When Cd5SSe3Te (R3m) is calculated with r²SCAN (remark: without LO-TO splitting), the top zone-centre optical mode is 275 1/cm. When V3Ta2MoC6 (P4mm) is calculated with GGA-PBEsol (remark: without LO-TO splitting), the top zone-centre optical mode is 749 1/cm. When LaZnPO (R-3m) (-1.5% uniaxial strain along [11-20]) is calculated with MACE-MPA-0 (machine-learned potential) (remark: without LO-TO splitting), the top zone-centre optical mode is 392 1/cm. We ran GGA-PBEsol on Li2CsI3 (P-4m2) (at 4 GPa) (remark: without LO-TO splitting) and found that its top zone-centre optical mode is 402 1/cm. When BaSiF6 (R-3m) (under uniaxial strain of +2% in the [0001] direction) is calculated with r²SCAN (remark: without LO-TO splitting), the top zone-centre optical mode is 712 1/cm. We ran HSE on Cs2NaCdF6 (Fm-3m) (at 4 GPa) (remark: without LO-TO splitting) and found that its top zone-centre optical mode is 432 1/cm. We ran r²SCAN on Cs3TaO2S2 (Imm2) (at 2 GPa) (remark: without LO-TO splitting) and found that its top zone-centre optical mode is 858 1/cm. When 3R-NbS2 (R3m) (+1% biaxial strain in the (0001) plane, other dimensions held) is calculated with r²SCAN+D3(BJ) (remark: without LO-TO splitting), the top zone-centre optical mode is 389 1/cm. Experiment gives unstrained NbS2 (3-layer polytype, R3m) a highest zone-centre phonon of 450 cm⁻¹ (Raman spectroscopy). When Sr2OIBr (Ima2) is calculated with GGA-PBEsol (remark: without LO-TO splitting), the top zone-centre optical mode is 461 1/cm. When PbSn (R-3m) is calculated with DFT-LDA (remark: without LO-TO splitting), the top zone-centre optical mode is 170 1/cm. We ran HSE on Hf2MoPd (P4/mmm) (remark: without LO-TO splitting) and found that its top zone-centre optical mode is 211 1/cm. When rock-salt YN (Fm-3m) (+3.6% shear strain between [001] and [110]) is calculated with HSE (remark: without LO-TO splitting), the top zone-centre optical mode is 207 1/cm. We ran r²SCAN on Rb2NaAgTiSe4 (C222) (remark: without LO-TO splitting) and found that its top zone-centre optical mode is 332 1/cm. When BaCaAuAs (F-43m) is calculated with WC (remark: without LO-TO splitting), the top zone-centre optical mode is 137 1/cm. When Si5CGe4 (R3m) is calculated with SevenNet-l3i5 (machine-learned potential) (remark: without LO-TO splitting), the top zone-centre optical mode is 662 1/cm. When Ta2CrIr (P4/mmm) is calculated with HSEsol (remark: without LO-TO splitting), the top zone-centre optical mode is 302 1/cm. When MgHfPtZn (F-43m) is calculated with optPBE-vdW (remark: without LO-TO splitting), the top zone-centre optical mode is 256 1/cm. We ran GGA-PBEsol on MnCo2AuN (P4/mmm) (using the MnCo2CuN cell parameters) (remark: without LO-TO splitting) and found that its top zone-centre optical mode is 606 1/cm. We ran GGA-PBEsol on Ca2NiN2 (C2/m) (remark: without LO-TO splitting) and found that its top zone-centre optical mode is 681 1/cm. We ran GGA-PBEsol on YInO3 (Pnma) ((001)-plane biaxial strain: +1.5%) (remark: without LO-TO splitting) and found that its top zone-centre optical mode is 601 1/cm. Experimentally, unstrained YInO3 (P63cm) has a highest zone-centre phonon of 611 cm⁻¹ (powder, 295 K, Raman). When cubic BAs (under uniaxial strain of -1% in the [001] direction) is calculated with GGA-PBEsol (remark: without LO-TO splitting), the top zone-centre optical mode is 697 1/cm. In the lab, unstrained BAs (zinc blende, F-43m) shows a highest zone-centre phonon of 697.7 cm⁻¹ (single crystal, Raman spectroscopy). We ran GGA-PBEsol on Co6Zn3Si2Ge (Cmmm) ((001)-plane biaxial strain: +2%) (remark: without LO-TO splitting) and found that its top zone-centre optical mode is 368 1/cm. When 1T-PtS2 (P-3m1) is calculated with HSE06+D3 (remark: without LO-TO splitting), the top zone-centre optical mode is 352 1/cm. When PtS2 (P-3m1) is measured, the highest zone-centre phonon is 343 cm⁻¹ (film, Raman). When PdAlSb (F-43m) is calculated with optPBE-vdW (remark: without LO-TO splitting), the top zone-centre optical mode is 183 1/cm. When KBiTi2O6 (P4mm) is calculated with GGA-PBEsol (remark: without LO-TO splitting), the top zone-centre optical mode is 760 1/cm. We ran HSE on FePdPt2 (P4/mmm) (remark: without LO-TO splitting) and found that its top zone-centre optical mode is 221 1/cm. When Sb2SnSe5 (P1) ((001)-plane biaxial strain: -2.4%) is calculated with r²SCAN+D3(BJ) (remark: without LO-TO splitting), the top zone-centre optical mode is 251 1/cm. When CsLaTe2 (R3m) is calculated with GGA-PBEsol (remark: without LO-TO splitting), the top zone-centre optical mode is 141 1/cm. We ran r²SCAN on GaAl2As2Sb (I-4m2) (under uniaxial strain of +0.75% in the [100] direction) (remark: without LO-TO splitting) and found that its top zone-centre optical mode is 372 1/cm. When Ga5AlP3N3 (P3m1) is calculated with r²SCAN (remark: without LO-TO splitting), the top zone-centre optical mode is 653 1/cm. We ran PET-OMAD-S (machine-learned potential) on TiTaInC (P-6m2) (remark: without LO-TO splitting) and found that its top zone-centre optical mode is 677 1/cm. We ran DFT-LDA on MoGe (Pm-3m) (using the MoSi cell parameters) (remark: without LO-TO splitting) and found that its top zone-centre optical mode is 240 1/cm.